Computed values

FeCoAl [P3m1] by PET-OMat-S (machine-learned potential) (remark: without LO-TO splitting) => highest zone-center phonon 367 cm⁻¹
PbZnS2 [P3m1], P = 2 GPa by PBEsol => volume 24.3 Å³ per atom
Sc2Ni4AlSi3 [P-4m2], +2.25% [110]/[001] shear strain by r2SCAN => density of states within about 0.2 eV of the Fermi level 0.542 states/eV per atom, energy relative to the unstrained cell 1.592 meV/atom, shear stress 1.601 GPa
PbBF5 [Pmn21], constrained to the BaBF5 lattice by PBEsol => median energy of the optical transitions 8.757 eV
HfSiS [P4/nmm] by PBEsol => density 8.128 g/cm³, mean distance to the nearest neighbour 2.580 Å, lattice constant a 3.506 Å, lattice constant c 7.934 Å, mean distance from the S site to its 4 nearest neighbours 2.630 Å; vs experiment: a = 3.52, c = 8 Å (tetragonal PbFCl type)
Cs2HgF6 [Fm-3m] by r2SCAN => density of states within about 0.2 eV of the Fermi level 1.110 states/eV per atom
Sn3SeTe2 [P-3m1] by rev-vdW-DF2 (remark: doubtful: differences from other cells or methods may come from unequal k-meshes, smearings or other settings) => shear modulus (Hill average) 28.34 GPa, Young's modulus (Hill average) 70.37 GPa
Rb2CaBr4 [I4/mmm] by r2SCAN => volume 39.3 Å³ per atom